First-principles data

We ran r²SCAN on orthorhombic CdZn4Be3Se8 [No. 35] and found that its heat of formation is -0.84 eV atom⁻¹.
We ran r²SCAN+rVV10 on orthorhombic RhCuGa2 [No. 67] and found that its heat of formation is -0.49 eV atom⁻¹.
When cubic Ti3Cu2O [No. 213] is calculated with r²SCAN, the heat of formation is -1.03 eV atom⁻¹.
We ran r²SCAN+rVV10 on cubic Mg8Ni7ZnBi8 [No. 216] and found that its heat of formation is -0.20 eV atom⁻¹.
When Ni6Ge3Sb [Pmc21] is calculated with r²SCAN, the heat of formation is -0.24 eV atom⁻¹.
We ran r²SCAN on ScNi [Pm-3m] and found that its heat of formation is -0.47 eV atom⁻¹. In the lab, ScNi (Pm-3m) shows a formation enthalpy of -89.3 kJ/mol (give or take 0.024, by direct synthesis calorimetry).
We ran r²SCAN on Fe3Al2Si3O12 [Ia-3d] and found that its heat of formation is -2.56 eV atom⁻¹. In experiments on it, the formation enthalpy is -5249.8 kJ/mol, or -2.7205 eV/atom (almandine, 298 K, calorimetry).
When trigonal Li5AlSiSe2 [No. 164] is calculated with r²SCAN, the heat of formation is -1.02 eV atom⁻¹.
When monoclinic LiMg7GeV15O32 [No. 8] is calculated with r²SCAN+U, the heat of formation is -2.63 eV atom⁻¹.
When monoclinic Be3GePN5 [No. 5] is calculated with r²SCAN, the heat of formation is -1.00 eV atom⁻¹.
When cubic Ti13Pt19N6 [No. 221] is calculated with GGA-PBEsol, the heat of formation is -1.03 eV atom⁻¹.
We ran r²SCAN+rVV10 on hexagonal CsTa4Te8 [No. 187] and found that its heat of formation is -0.52 eV atom⁻¹.
When triclinic LaCu15Zn8BeGe7S32 [No. 1] is calculated with B3LYP, the heat of formation is -0.67 eV atom⁻¹.
When PoO(TeO3) [Pnma] is calculated with r²SCAN+rVV10, the heat of formation is -1.13 eV atom⁻¹.
When tetragonal PdPtSi [No. 119] is calculated with r²SCAN, the heat of formation is -0.72 eV atom⁻¹.
When D019 Fe3Ga [No. 194] is calculated with r²SCAN, the heat of formation is -0.09 eV atom⁻¹.